formula  space group  case  method  result  measured
CoW3B3  Cmcm, #63  -  GGA-PBE  a 3.186 Å; length of lattice vector b 8.461 Å; length of lattice vector c 10.79 Å  a = 3.173, b = 8.422, c = 10.728 Å (on the paper's own axes)
Fe4TiLaSi4  C2/m, #12  ε_[010] = -1.5%, uniaxial  GGA-PBE  a 10.29 Å; length of lattice vector b 3.872 Å; length of lattice vector c 7.855 Å; D_calc 5.970 g/cc; average distance from each atom to its closest neighbor 2.372 Å; shortest center-to-vertex distance in the Si coordination polyhedron 2.203 Å  -
CuGe3Te4  Cmmm, #65  external pressure of 4 GPa  GGA-PBE  a 8.081 Å; length of lattice vector b 11.49 Å; length of lattice vector c 4.064 Å; D_calc 6.970 g/cc; average distance from each atom to its closest neighbor 2.829 Å; shortest center-to-vertex distance in the Cu coordination polyhedron 2.788 Å  -
AuGa2  Fm-3m  -  GGA-PBEsol  a 6.085 Å; D_calc 9.919 g/cc; average distance from each atom to its closest neighbor 2.635 Å  a = 6.08 Å (fluorite, 298 K)
PtZrSi  Pnma, #62  -  GGA-PBEsol  a 6.583 Å; length of lattice vector b 3.887 Å; length of lattice vector c 7.536 Å; D_calc 10.83 g/cc; average distance from each atom to its closest neighbor 2.563 Å; shortest center-to-vertex distance in the Si coordination polyhedron 2.470 Å  a = 6.597, b = 3.902, c = 7.539 Å (quoted from experiment, on the paper's own axes)
rocksalt tin telluride  -  external pressure of 3 GPa  r²SCAN  a 6.245 Å; D_calc 6.718 g/cc; average distance from each atom to its closest neighbor 3.122 Å; shortest center-to-vertex distance in the Sn coordination polyhedron 3.122 Å; distance from tin to the furthest atom in its first coordination sphere 3.122 Å; relative volume variation -5.821 %  SnTe (Fm-3m) at ambient pressure: a = 6.313 Å (300 K); SnTe (cubic, Fm-3m) at ambient pressure: density = 6.445 g/cm³ (298 K)
Mn4FeCdO8  F-43m, #216  -  PBE+U  a 8.759 Å  -
1T-platinum diselenide  P-3m1, #164  -  PBE+D3(BJ)  a 3.771 Å; length of lattice vector c 4.818 Å; D_calc 9.878 g/cc; average distance from each atom to its closest neighbor 2.526 Å; shortest center-to-vertex distance in the Se coordination polyhedron 2.526 Å; distance from selenium to the furthest atom in its first coordination sphere 2.526 Å  a = 3.75, c = 5.06 Å (hexagonal), density = 9.53 g/cm³